First-principles data

- FeSi-type osmium monosilicide [P213]: GGA-PBEsol formation energy -0.41 eV per atom; vs measured: formation enthalpy = -65.2 kJ/mol, or -0.338 eV/atom (298 K)
- rock-salt titanium carbide: HSEsol formation energy -1.04 eV per atom; vs measured: formation enthalpy = -44.1 kcal/mol (298 K, composition TiC0.996, corrected with newer TiO2 formation heat, combustion calorimetry)
- rhombohedral zinc germanate: PBE0 formation energy -1.68 eV per atom
- EuPd2Si2 [I4/mmm]: r²SCAN formation energy -0.85 eV per atom
- zero-dimensional perovskite Cs4PbBr6 [R-3c]: r2SCAN+rVV10 formation energy -1.80 eV per atom
- HoPt2 [Fd-3m]: MS2 formation energy -1.11 eV per atom
- 3R-cuprous ferrite: r2SCAN+U formation energy -1.26 eV per atom; vs measured: formation enthalpy = -127.3 kcal/mol (single crystal, 298 K)
- calcite-type gallium borate [R-3c]: vdW-DF3-opt2 formation energy -2.29 eV per atom
- pyrite-type MnTe2 [Pa-3]: optB86b-vdW formation energy -0.13 eV per atom; vs measured: formation enthalpy = -124.7 kJ/mol, or -0.4308 eV/atom (powder, 298 K, EMF with liquid electrolyte)
- CuAl2-type iron digermanide: vdW-DF-cx formation energy -0.14 eV per atom
- fluorite cadmium fluoride: PET-MAD (a learned potential that was trained on r2SCAN), at its own relaxed structure and not DFT's formation energy -2.51 eV per atom; vs measured: formation enthalpy = -700.4 kJ/mol (298 K, fluorine bomb calorimetry)
- thorium oxytelluride [P4/nmm]: GGA-PBEsol formation energy -2.67 eV per atom
- LaRh [Cmcm]: r²SCAN formation energy -0.77 eV per atom; vs measured: formation enthalpy = -0.584 eV/atom (298 K, high temperature calorimetry)
- CuNb3O8 [P21/c]: BEEF-vdW formation energy -2.35 eV per atom
- hexagonal lanthanum bromide: optB88-vdW formation energy -2.10 eV per atom; vs measured: formation enthalpy = -904.3 kJ/mol (298.15 K, quoted from Cordfunke and Konings' critical assessment)
- AsI3 [R-3]: GGA-PBE (remark: it relaxed far from the starting structure) formation energy -0.20 eV per atom; vs measured: formation enthalpy = -57.32 kJ/mol, or -0.14852 eV/atom (298 K)